| formula | symmetry | case | method | remark | result | lab value |
|---|---|---|---|---|---|---|
| TiHf<sub>2</sub>N<sub>2</sub> | R3m | - | TPSS | doubtful: it includes the strain energy of another functional's geometry | formation energy from the elements -1.4 eV atom⁻¹ | - |
| Sn<sub>2</sub>ZrO<sub>6</sub> | P-31m | - | DFT (PBEsol) | - | bulk modulus B 193 GPa | - |
| orthorhombic beryllium silicon nitride | Pna2<sub>1</sub> | under 5 GPa | DFT (r2SCAN) | - | volume 8 Å³ per atom | BeSiN2 (Pna21) at ambient pressure: volume = 8.36 Å³/atom (diffraction) |
| IrFe<sub>3</sub>Sc<sub>2</sub> | R-3m | - | DFT (PBEsol) | - | net magnetization 0.8 μB per atom | - |
| AlAsSiSe | P3m1 | - | rVV10 | without LO-TO splitting | highest optical phonon frequency at Γ 476 cm^-1 | - |
| Cu<sub>6</sub>PdGe | P-6m2 | - | r2SCAN+rVV10 | - | volume 12 Å³ per atom | - |
| chalcopyrite magnesium germanium arsenide | - | under 1.5 GPa | hybrid DFT (HSE06) | - | computed band gap 1.7 eV | - |
| In<sub>4</sub>NAs<sub>2</sub>P | P3m1 | - | DFT (PBEsol) | - | computed band gap 0.0 eV | - |
| In<sub>5</sub>CoLa | P4/mmm | - | MS1 | - | density of states within about 0.2 eV of the Fermi energy 0.383 states/eV per atom | - |
| FeV<sub>2</sub>NbTi<sub>2</sub> | C2/m | -3% (100) biaxial strain | DFT (PBEsol) | without LO-TO splitting | highest optical phonon frequency at Γ 407 cm^-1 | - |
| Sn3SSe3Te2 | P3m1 | - | rVV10 | - | density of states within about 0.2 eV of the Fermi energy 0.365 states/eV per atom; G<sub>H</sub> 10.83 GPa; Hill-averaged Young's modulus 29.12 GPa; elastic stiffness coefficient c<sub>11</sub> 63.46 GPa; elastic stiffness coefficient c<sub>12</sub> 28.48 GPa; elastic stiffness coefficient c<sub>13</sub> 22.10 GPa | - |
| Zn<sub>2</sub>Au<sub>2</sub>La | I4/mmm | - | MACE-MPA-0 (machine-learned potential) | - | G<sub>H</sub> 14.39 GPa; Hill-averaged Young's modulus 40.64 GPa; elastic stiffness coefficient c<sub>11</sub> 82.19 GPa; elastic stiffness coefficient c<sub>12</sub> 69.95 GPa; elastic stiffness coefficient c<sub>13</sub> 74.01 GPa; elastic stiffness coefficient c<sub>33</sub> 100.9 GPa | - |